DFT results

Ti4Fe (No. 87) / SOGGA / D(E) averaged from about 0.2 eV below to about 0.2 eV above EF 1.293 states/eV per atom
Ga2AlN3 (No. 119), at 5 GPa / evGW@r²SCAN / calculated minimum direct energy gap 4.624 eV; vs measured: Ga2AlN3 (alloy, P63mc): band gap 4.09 eV (film, photoluminescence peak)
LiBC (No. 187) / PET-OMAD-S (machine-learned potential) (remark: without LO-TO splitting) / highest optical phonon frequency at Γ 1074 cm-1; vs measured: LiBC (hexagonal, ordered B-C layers, P63/mmc): highest zone-centre phonon 1180 cm⁻¹ (infrared reflectivity)
CdZn3S3Te (P3m1), at 2 GPa / HSE06 / lowest zone-center optical phonon frequency (negative if imaginary) 38.65 cm-1
InGa3AsP3 (No. 160) / r²SCAN / crystallographic density Dx 4.595 g/cm^3 / mean nearest-neighbour distance 2.397 Å / a-axis length 3.971 Å / lattice parameter c 39.04 Å / mean bond length between the P site and its 4 nearest neighbours 2.433 Å
Nb2Pd (No. 140) / r²SCAN / a-axis length 6.373 Å / lattice parameter c 5.152 Å / crystallographic density Dx 9.276 g/cm^3 / mean nearest-neighbour distance 2.665 Å / shortest bond length from Pd to its first coordination sphere 2.576 Å / longest Pd–neighbour distance in the first coordination sphere 2.747 Å
NaScPb2O6 (No. 146), -0.5% biaxial strain parallel to (10-10) / PBEsol (remark: doubtful) / ε(0) 16
bct In, under uniaxial strain of +0.8% in the [110] direction / HSE06 / calculated band gap 0.0 eV; vs measured: unstrained In (I4/mmm): band gap 0 eV (a metal, no gap)